{"formula": "zinc-blende ZnS", "case": "at 5 GPa", "xc": "rSCAN", "electron effective mass m* [m0]": 0.21, "experimental value": "ZnS (F-43m) at ambient pressure: electron mass = 0.2 m_e (infrared cyclotron resonance in pulsed fields)"}
{"formula": "ZrSiC2", "sg": "R3m", "case": "+2.25% uniaxial strain along [0001], other dimensions held", "xc": "HSE06@PBE", "calculated minimum direct energy gap [eV]": 1.731}
{"formula": "WNbC", "sg": "Pmn21, #31", "case": "on the lattice of VWC", "xc": "DFT (PBEsol)", "resistivity ρ at 300 K [μΩ·cm]": 12}
{"formula": "zinc-blende AlAs", "sg": "F-43m, #216", "xc": "DFT (PBE)", "hole effective mass mh* harmonically averaged over directions [m0]": 0.236}
{"formula": "cubic BP", "xc": "DFT (PBEsol)", "isotropic shear modulus μ (Hill approximation) [GPa]": 164.0, "modulus of elasticity (Hill average) [GPa]": 372.1, "elastic stiffness constant C11 [GPa]": 346.7, "elastic stiffness constant C12 [GPa]": 80.94, "elastic stiffness constant C44 [GPa]": 188.9, "experimental value": "shear modulus = 136 GPa, Young's modulus = 324 GPa, C11 = 315 GPa (zincblende), C12 = 100 GPa (zincblende, 298 K, Brillouin scattering), C44 = 160 GPa (zincblende, 298 K, Brillouin scattering)"}
{"formula": "TiWGe2", "sg": "P4mm", "xc": "DFT (PBEsol)", "remark": "doubtful", "c-axis resistivity scaling figure of merit (ρ0λ) [10⁻¹⁶ Ω m²]": 25.60}
{"formula": "PbAu3", "sg": "Pm-3m, #221", "xc": "EAM (force field)", "volume [Å^3/atom]": 20}
{"formula": "3C-SiC", "sg": "F-43m, #216", "case": "+2% uniaxial strain along [110], other dimensions held", "xc": "PBE+D3(BJ)", "hole effective mass mh* harmonically averaged over directions [m0]": 0.506, "energy relative to the unstrained structure [meV per atom]": 6.417, "applied uniaxial stress (σ > 0 for tension) [GPa]": 9.856, "experimental value": "unstrained SiC (3C, F-43m): hole mass = 0.45 m_e"}
{"formula": "fcc Pd", "xc": "PET-MAD-S 1.6 (machine-learned potential)", "volume [Å^3/atom]": 15, "experimental value": "volume = 14.75 Å³/atom (diffraction)"}
{"formula": "CsCl-type CsBr", "sg": "Pm-3m", "case": "at 4 GPa", "xc": "DFT (PBEsol)", "a [Å]": 4.021, "theoretical density [g cm⁻³]": 5.434, "mean nearest-neighbor separation [Å]": 3.483, "minimum first-shell distance around Br [Å]": 3.483, "maximum distance from Br to its first-shell neighbors [Å]": 3.483, "volume change [%]": -15.08, "experimental value": "CsBr (CsCl type, Pm-3m) at ambient pressure: a = 4.29 Å; CsBr (Pm-3m) at ambient pressure: density = 4.46 g/cm³ (single crystal, 298 K)"}
{"formula": "CuAl", "sg": "P4/nmm, #129", "xc": "DFT-LDA", "volume [Å^3/atom]": 13, "experimental value": "CuAl (C2/m): volume = 14.03 Å³/atom (diffraction)"}
{"formula": "Al3P2Sb", "sg": "I-4m2", "case": "-0.8% biaxial strain in the (001) plane", "xc": "GLLB-SC", "electron effective mass m* [m0]": 0.35}